Computed values

When I substituting for Te (site 1 of 4) in HfZrTa2Te8 (P-3m1) (1 in 24) is calculated with HSE06+D3(BJ), the density of states within about 0.4 eV of the Fermi level is 0.392 states/eV per atom. When Co7Cu (R-3m) is calculated with r2SCAN, the formation energy is 0.01 eV per atom. We ran PBEsol on a Ga dopant on an In site (GaIn) in fluorite-type In2Pt (dopant: Ga, 3.85%) and found that its density of states within about 0.4 eV of the Fermi level is 0.378 states/eV per atom. We ran r2SCAN+D3(BJ) on an atomically thin sheet of monoclinic Ga4TeSeS2 (Pm) (1L nanosheet) and found that its formation energy is -0.62 eV per atom. We ran r2SCAN on a neutral vacancy on the Pd sublattice (VPd) in monoclinic In4PdCa (P2_1/m) (relative to the pure elements, supercell of 24 atoms) and found that its formation energy is 1.73 eV. We ran LDA on orthorhombic SnAg2SSe2 (010) (Cmc2_1) (d_slab = 10.9 Å) (remark: doubtful: it includes the strain energy of another functional's geometry) and found that its surface energy is 0.34 J/m². We ran WC on a neutral vacancy on the Hf sublattice (VHf) (8-fold site) in a sheet of Hf3Se2 (supercell of 20 atoms, under hafnium-rich conditions) (remark: doubtful: it includes the strain energy of another functional's geometry) and found that its formation energy is 1.98 eV. We ran PBEsol on a Pb dopant on an In site (PbIn) in monoclinic InTiHf2C (P2/m) (1/6 substitution) (remark: doubtful: it relaxed to a cell whose proportions differ from the given one's by over 8%) and found that its density of states within about 0.4 eV of the Fermi level is 0.634 states/eV per atom. We ran HISS on a Ge dopant on a S site (GeS) (site 1 of 2) in rhombohedral tantalum disulfide (R-3m) (dopant: Ge, 25%) and found that its density of states within about 0.4 eV of the Fermi level is 0.356 states/eV per atom. We ran HSE06 on the (100) surface of PdIn (C2/m) (12.2 Å film) (remark: doubtful: it includes the strain energy of another functional's geometry) and found that its surface energy is 1.37 J/m². We ran vdW-DF2 on orthorhombic NbTa2Ti3GeSi2 (Amm2) and found that its density of states within about 0.4 eV of the Fermi level is 0.825 states/eV per atom and its energy of mixing from Ti3Nb3GeSi2 and Ti3Ta3GeSi2 in the P-62m structure is -0.281 meV/atom. We ran optB88-vdW on the (10-10) surface of W5Mo3 (R32) (6.1 Å film) and found that its density of states within about 0.2 eV of the Fermi level is 1.004 states/eV per atom. When rhombohedral BiKSe2 (R3m) is calculated with PBEsol, the volume is 29.9 Å³ per atom. Measurements on BiKSe2 (R-3m) find a volume of 30.22 Å³/atom (298 K, diffraction). When Ni5S5O3 (Cm) is calculated with HSE06 (remark: doubtful: it includes the strain energy of another functional's geometry), the formation energy is -0.32 eV per atom. We ran PBEsol on Nb2MoSi (P42/mmc) and found that its elastic Debye temperature is 503.3 K. We ran DD-r2SCANH on a neutral Zn vacancy (next to 4 S) in Mg2Zn3S4Se (Cm) (30-atom cell) (remark: doubtful) and found that its net spin moment of the cell is 2 μB. We ran r2SCAN+D3(BJ) on a neutral Se vacancy (next to 3 Mo) in NbMo3S4Se4 (P-6m2) (36-atom cell) and found that its mean outward shift of the defect site's first shell of neighbours is -0.006 Å and its largest shift of a host atom is 0.074 Å. We ran r2SCAN on Ta5NbTe8 (Pm) and found that its density is 9.123 g/cm³, its mean distance to the nearest neighbour is 2.809 Å, its lattice constant a is 10.79 Å, its lattice constant b is 3.641 Å, its lattice constant c is 10.79 Å and its β of the conventional cell is 119.9 °. When orthorhombic InZn2YMg (F222) is calculated with r2SCAN, the density is 5.710 g/cm³, the mean distance to the nearest neighbour is 2.661 Å, the lattice constant a is 6.019 Å, the lattice constant b is 11.43 Å, the lattice constant c is 18.21 Å and the mean distance from Y to its 16 nearest neighbours is 3.405 Å. When tetragonal BiAu2Pd2 (100) (P4/mbm) (d_slab = 7.2 Å) is calculated with r2SCAN+SOC, the density of states within about 0.2 eV of the Fermi level is 0.430 states/eV per atom. We ran r2SCAN on rhombohedral Ni3Ca (R-3m) (remark: doubtful) and found that its magnetic moment is 0.23 μB per atom. We ran r2SCAN on trigonal Pb2K2Ge2O7 (10-10) (P-3) (d_slab = 10.0 Å) and found that its ionization energy is 4.95 eV. We ran LDA on an atomically thin sheet of molybdenum ditelluride and found that its ionization energy is 5.21 eV. We ran HSE06 on Ga substituting for Ni in NiB (Cmcm) (1 in 12) (remark: doubtful: it includes the strain energy of another functional's geometry) and found that its substitution energy is 2.65 eV.